First-principles data

Within PBE, Ta4MoWCo2 [P4/mmm] (+0.75% biaxial strain in the (110) plane) is found to have a strain perpendicular to the (110) plane of -0.653 %.
When Ge (Fd-3m) is measured, the Knoop hardness is 7.65 GPa, the longitudinal speed of sound is 5400 m/s, the transverse speed of sound is 3.2 km/s (cubic) and the Debye temperature is 374 K. diamond-cubic Ge [Fd3̄m, #227] was studied in Tersoff (force field), where its calculated Vickers hardness (empirical relation) equals 8.746 GPa, its v_L (polycrystal) equals 5.359 km s⁻¹, its transverse sound velocity v_t of the polycrystalline aggregate equals 3.296 km s⁻¹ and its Debye temperature Θ_D from the average sound velocity equals 382.9 K.
ordered ZnGa₀.₅Al₁.₅O₄ [Cm, #8] was studied in vdW-DF-C09 (remark: doubtful: it includes the strain energy of another functional's geometry), where its E_f equals -2.4 eV/atom.
Pd₃NiSi₄ [R3, #146] was studied in LDA, where its computed E_gap equals 0.0 eV.
When Mo (Im-3m) is measured, the shear modulus is 116 GPa (bcc), the Young's modulus is 320 GPa (bcc), the C11 is 441.6 GPa (single crystal), the C12 is 173 GPa (bcc), the C44 is 110 GPa (single crystal, 293 K, ultrasonic) and the Poisson's ratio is 0.307. body-centered cubic Mo was studied in PET-MAD-S 1.6 (machine-learned potential), where its G_Hill equals 102.1 GPa, its Hill-averaged Young's modulus equals 256.1 GPa, its stiffness matrix element C11 equals 309.4 GPa, its stiffness matrix element C12 equals 106.3 GPa, its stiffness matrix element C44 equals 102.4 GPa and its ν_H equals 0.255.
Within PBE+U, EuAuIn₄Ga [Pnma, #62] is found to have a mean atomic volume of 25 Å³ per atom.
HfGe2SiO8 [Pmm2] was studied in PBE, where its m_e* equals 0.35 mₑ.
As measured, Ti (P63/mmc) has a shear modulus of 44.8 GPa (polycrystal, annealed), a Young's modulus of 120 GPa (hcp), a C11 of 162 GPa (hcp, single crystal), a C12 of 92 GPa (hcp alpha, single crystal, ultrasonic), a C13 of 69 GPa (hcp, single crystal, 298 K) and a C33 of 180.7 GPa (single crystal). Within MEAM (force field), α-Ti is found to have a G_Hill of 45.55 GPa, a Hill-averaged Young's modulus of 120.1 GPa, a stiffness matrix element C11 of 170.6 GPa, a stiffness matrix element C12 of 80.59 GPa, a stiffness matrix element C13 of 74.96 GPa and a stiffness matrix element C33 of 187.3 GPa.
Y₃Al₅N₈ [Cm, #8] was studied in PET-OMat-S (machine-learned potential), where its E_f equals -1.3 eV/atom.
rhombohedral perovskite CsGeI₃ (under biaxial strain of +1% in the (112̄0) plane, other dimensions fixed) was studied in PBEsol (remark: doubtful), where its E_strain equals 0.793 meV atom⁻¹.
Within PET-MAD-S 1.6 (machine-learned potential), příbramite (CuSbSe₂) (biaxially strained by +2.4% in the (010) plane) is found to have a mean atomic volume of 25 Å³ per atom.
Au₆SbAsO₈ [P23, #195] (constrained to the Ag₆SbAsO₈ lattice) was studied in SCAN, where its DOS within ~0.4 eV of E_F equals 0.409 states/eV per atom.
Within PBEsol, IrRu₃ [Cmmm, #65] (P = 4 GPa) is found to have a DOS within ~0.2 eV of E_F of 1.481 states/eV per atom, a mean magnitude of the group velocity on the Fermi surface of 4.162 10⁵ m/s, a spin polarization P close to the Fermi level of -4.06 % and a largest atomic spin magnetic moment of 0.559 Bohr magnetons.
Within PBE, Mg₁₀AlAs [Amm2, #38] (+2.4% axial strain in the [010] direction) is found to have a DOS within ~0.4 eV of E_F of 0.395 states/eV per atom.
Within r2SCAN, Fe₈CN [Fm3̄m, #225] is found to have a magnetization M of 2.2 μ_B/atom.
An ultrathin sheet of GeO was studied in PBEsol, where its electron affinity (EA) equals 3.5 eV.
Within PBE, RuRh [C2/m] (-1.6% biaxial strain in the (100) plane) is found to have a cell length a of 9.018 angstrom, a b-axis lattice constant of 2.649 angstrom, a lattice parameter c of 4.608 angstrom, a crystallographic density D_x of 12.49 g/cm³, a mean NN distance of 2.638 angstrom and a shortest Ru nearest-neighbour distance of 2.638 angstrom.
When unstrained AlAs (zinc blende, F-43m) is measured, the band gap is 2.1 eV (photoresponse of surface barrier contact). Within GW (G0W0 from LDA), zinc-blende AlAs [F-43m] (-4.5% biaxial strain in the (110) plane, other dimensions held) is found to have a computed E_gap of 1.4 eV.
Sc₃Ga₂AlN₆ [Cm, #8] (under biaxial strain of +1.6% in the (100) plane, other dimensions fixed) was studied in PBE, where its m_e* equals 0.31 mₑ.
MgAl₂HfO₆ [P4/mmm, #123] was studied in PBE, where its wavenumber of the lowest-lying optical phonon at the Brillouin zone centre (negative if imaginary) equals -219.9 1/cm.
TlGeN2 [P63/mmc] (at 3 GPa) was studied in PBEsol, where its cell length a equals 3.496 angstrom, its lattice parameter c equals 11.75 angstrom, its crystallographic density D_x equals 8.143 g/cm³, its mean NN distance equals 1.898 angstrom, its shortest Tl nearest-neighbour distance equals 2.342 angstrom and its maximum first-shell Tl–neighbour separation r_max equals 2.342 angstrom.
PtCo₃SiS₂ [R3̄m, #166] was studied in PBEsol, where its cell length a equals 4.866 angstrom, its lattice parameter c equals 13.45 angstrom, its crystallographic density D_x equals 8.380 g/cm³, its mean NN distance equals 2.263 angstrom, its shortest Co nearest-neighbour distance equals 2.153 angstrom and its maximum first-shell Co–neighbour separation r_max equals 2.153 angstrom.
KNbS₃ [R3m, #160] (-1.5% axial strain in the [0001] direction) was studied in PBE, where its mean atomic volume equals 24 Å³ per atom.
Within GFN1-xTB (tight binding), B₂NP [R3m, #160] is found to have a wavenumber of the lowest-lying optical phonon at the Brillouin zone centre (negative if imaginary) of 281.2 1/cm.
Within EAM (force field), Al₂Cu [P3̄m1, #164] (+1.5% axial strain in the [11̄00] direction) (remark: doubtful: it relaxed to a cell whose proportions differ from the given one's by over 8%; without LO-TO splitting) is found to have a highest optical phonon frequency at Γ of 328 1/cm.
Within MACE-MPA-0 (machine-learned potential), HfSiZr2O8 [I-42m] is found to have a wavenumber of the lowest-lying optical phonon at the Brillouin zone centre (negative if imaginary) of 112.9 1/cm.
Within PBE, an ultrathin sheet of FeBi₂Se₄ (strained +1.5% along both in-plane axes) is found to have a DOS within ~0.2 eV of E_F of 0.770 states/eV per atom, a spin polarization P close to the Fermi level of -1.38 % and a largest atomic spin magnetic moment of 0.492 Bohr magnetons.
In the lab, unstrained SiC (3C, F-43m) shows a band gap of 2.2 eV (298 K). Within HSE06@PBE, 3C-SiC (biaxially strained by +0.5% in the (001) plane) is found to have a computed E_gap of 2.2 eV.
Within r2SCAN, Ba₃ZrTi₂O₉ [Amm2, #38] (biaxially strained by +1% in the (001) plane) is found to have a m_e* of 1.08 mₑ.
Measurements on SnO2 (P42/mnm) find a volume of 11.92 Å³/atom (diffraction). SnO₂ [P4₂/nmc, #137] was studied in PBE (remark: doubtful), where its mean atomic volume equals 12 Å³ per atom.
In₅GaAs₆ [P4̄m2, #115] (P = 1.5 GPa) was studied in r2SCAN, where its volume strain ε_V equals -2.348 %.
PdCoGaAl [P4mm] (at 2 GPa) was studied in PBEsol, where its computed E_gap equals 0.0 eV.